DFT results

formula; space group; case; functional; remark; result; expt.
monoclinic Ga2In2As3Sb; Cm; -; DFT-PBEsol; -; mean atomic volume 26.8 Å³/atom; -
HfZr3S8; P-4m2; -; SevenNet-0 (machine-learned potential); -; mean atomic volume 20.7 Å³/atom; -
orthorhombic MoW2TaSe8; Pmm2; -; GFN1-xTB (tight binding); without LO-TO splitting; top zone-centre optical mode 301 cm^-1; -
hexagonal Ir6TiBaSi4; P6/mmm; -; PET-OMAD-S (machine-learned potential); -; formation energy from the elements -0.55 eV per atom; -
orthorhombic GaTh; Pnma; -; DFT-PBEsol; -; mean atomic volume 24.7 Å³/atom; volume = 25.58 Å³/atom (diffraction)
trigonal HfSiC2; P3m1; -; HSE06@PBE; -; calculated electronic band gap 1.94 eV; -
YScAlN3; P3m1; -; DFT-PBEsol; -; mean atomic volume 11.2 Å³/atom; -
cubic MnAl2; Fm-3m; -; DFT-r2SCAN; -; bulk elastic modulus 79 GPa; -
α2-AlTi3; -; biaxial ε∥ = -2.25%, (0001) plane; DFT-PBEsol; -; "strain-induced change in total energy 14.37 meV/atom; half-trace of the in-plane stress tensor (compression negative) -6.337 GPa"; -
InSbSeTe2; -; sheet, on the lattice of BiSbSeTe2; DFT-HSE06; -; calculated electronic band gap 1.05 eV; -
tetragonal PbGe7; I-42m; -; MACE-MPA-0 (machine-learned potential); -; lowest optical phonon frequency at Γ (imaginary shown as negative) 57.76 cm^-1; -
rhombohedral In3Au2Pd; R3m; -; DFT-PBE; -; electronic DOS in a window of about ±0.2 eV centered on the Fermi energy 0.423 states/eV per atom; -
In2Al3As4Sb; R3m; +1.6% uniaxial strain along [11-20], other dimensions held; DFT-PBEsol; -; "strain-induced change in total energy 2.168 meV/atom; σ_uniaxial (tensile > 0) 1.658 GPa"; -
orthorhombic PtFe2Mn; Pmm2; +1.5% [010] uniaxial strain; revTPSS; -; net spin moment 2.38 Bohr magnetons per atom; -
hexagonal AgRu; P-6m2; -; SCAN; -; net spin moment 0.62 Bohr magnetons per atom; -
cubic TiSrO3; -; (001) in-plane biaxial strain of +2%, no out-of-plane cell relaxation; DFT-HSE06; -; calculated electronic band gap 3.21 eV; unstrained TiSrO3 (Pm-3m): band gap = 3.22 eV
orthorhombic ordered Zr0.5Ti0.5Si; Pmn21; -; TPSS; -; calculated electronic band gap 0.00 eV; -
trigonal ordered Si0.5Ge0.5; P3m1; -; PET-MAD-S 1.6 (machine-learned potential); -; "Hill-averaged shear modulus GH 49.56 GPa; VRH Young's modulus 123.0 GPa; elastic tensor component C11 150.7 GPa; elastic tensor component C12 51.79 GPa; elastic tensor component C13 32.45 GPa; elastic tensor component C33 178.8 GPa"; -
cubic double perovskite BiNaCs2F6; -; -; DFT-PBE; -; mean atomic volume 20.4 Å³/atom; volume = 19.40 Å³/atom (diffraction)
tetragonal GeS2; P42/mnm; -; DFT-PBEsol; -; "ρ 3.889 g/cm^3; mean NN distance 2.354 Å; unit cell dimension a 5.771 Å; c 3.507 Å; mean Ge-site bond distance (CN = 6) 2.406 Å"; GeS2 (orthorhombic, Fdd2): density = 2.94 g/cm³ (single crystal)
rhombohedral ZnMgSi2O6; R3; -; SevenNet-l3i5 (machine-learned potential); -; formation energy from the elements -2.41 eV per atom; -
cubic LaCd4Ba; F-43m; -; AM05; doubtful: it includes the strain energy of another functional's geometry; formation energy from the elements -0.31 eV per atom; -
AgMnAlF6; P42nm; -; PBE+U; -; "unit cell dimension a 5.002 Å; c 9.679 Å"; -
trigonal GaSrGeH; P3m1; -; DFT-PBE; -; calculated electronic band gap 0.36 eV; -
ordered Zr0.5Ti0.5Se2; -; two-dimensional crystal, +1% equibiaxial in-plane strain; RPBE; -; CBM depth below vacuum 5.30 eV; -
trigonal ZrSSe; P3m1; -; rVV10; -; "ρ 4.561 g/cm^3; mean NN distance 2.632 Å; unit cell dimension a 3.761 Å; c 6.010 Å; mean Zr-site bond distance (CN = 6) 2.657 Å"; -
CdI2-type PtO2; -; -; r2SCAN+rVV10; -; calculated electronic band gap 1.56 eV; PtO2 (P-3m1): band gap = 1.3 eV (film, optical)
monoclinic Al2Ga2N3Sb; Pm; -; PET-OMAD-S (machine-learned potential); -; formation energy from the elements -0.48 eV per atom; -
Ga3AlO6; Cm; -2.4% biaxial strain in the (100) plane; HSE06@PBE; -; calculated minimum vertical band gap 4.417 eV; Al0.5Ga1.5O3 (alloy, monoclinic beta, C2/m): band gap = 5.15 eV (film, XPS energy loss onset)
tetragonal Ga2InP2As; I-4m2; -; GW (G0W0 from PBE); -; calculated electronic band gap 1.50 eV; -
TiNbCo6; P4/mmm; -; PW91; doubtful: it includes the strain energy of another functional's geometry; formation energy from the elements -0.21 eV per atom; -
trigonal Bi2Mg2Yb; P-3m1; biaxial ε∥ = +2.4%, (0001) plane; SevenNet-0 (machine-learned potential); -; mean atomic volume 31.5 Å³/atom; unstrained Bi2Mg2Yb (P-3m1): volume = 29.57 Å³/atom (173 K, diffraction)